DFT results

| crystal | symmetry | case | functional | theoretical VBM–CBM gap [eV] | lab value |
|---|---|---|---|---|---|
| SnSi5C6 | P3m1 | - | GFN1-xTB (tight binding) | 1.98 | - |
| YLa3O4Cl4 | I4mm | - | DFT-PBE | 4.20 | - |
| Sr6N2BiSb | Fm-3m | - | DFT-PBE | 0.27 | - |
| HfPtSe4 (hafnium platinum selenide) | - | sheet | PBE0@PBE | 1.29 | - |
| ZrMo5N6 (zirconium molybdenum nitride) | C2/m | +3% equibiaxial strain in (010) | DFT (LDA) | 0.00 | - |
| SnGeTi4O12 | C2 | - | B3LYP | 5.46 | - |
| LaYAl2O6 (lanthanum yttrium aluminum oxide) | P4/mmm | - | DFT-PBEsol | 3.03 | - |
| PbCdSe2 | P4/mmm | at 1.5 GPa | SCAN | 0.00 | - |
| Mg4CdPdAs4 | Pm | - | PW91 | 0.00 | - |
| ordered Hf1.5Ti1.5C2 | P3m1 | - | DFT (LDA) | 0.00 | - |
| cubic double perovskite barium yttrium tantalate | - | uniaxial [110] strain of -1% | HSE06@PBE | 5.11 | unstrained Ba2YTaO6 (Fm-3m): band gap = 4.6 eV (powder, diffuse reflectance) |
| NbS2Cl2 | C2/m | - | GW (G0W0 from PBEsol) | 2.44 | band gap = 1.89 eV (single crystal, 298 K, indirect, optical absorption) |
| niobium(V) oxide (Nb2O5) | I4/mmm | - | HSE06@PBE | 2.91 | Nb2O5 (phase not stated): band gap = 3.4 eV (n-type) |
| Al2PAs | Cm | - | HSE06@PBE | 2.19 | - |
| ordered In0.25Ga0.75N | Amm2 | -1.5% equibiaxial strain in (010) | HSE06@PBE | 1.79 | In0.25Ga0.75N (alloy, wurtzite, P63mc): band gap = 2.71 eV (film, spectroscopic ellipsometry) |
| w-aluminum nitride | - | +1.6% equibiaxial strain in (11-20) | GW (G0W0 from PBE) | 5.60 | unstrained AlN (wurtzite, P63mc): band gap = 6.0 eV (300 K) |